Calculated properties

Formula; Symmetry; Theory; Result; expt.
CsKTe; P4/nmm; HSE06+D3; calculated band gap 2.96 eV; -
BaZnSbF; P4/nmm; PBEsol; "mean linear thermal expansion at 300 K in the full quasi-harmonic approximation by PBEsol 19.5 10⁻⁶/K; share of the positive part of the expansion at 300 K that modes with a negative Grüneisen parameter cancel, by PBEsol 0.00 %"; -
Bi2MgTe4; R-3m; vdW-DF3-opt2; "density 7.00 g/cm³; energy above competing phases 5 meV/atom"; -
wurtzite MgTe; P63mc; r2SCAN; volume 33.8 Å³ per atom; volume = 33.00 Å³/atom (diffraction)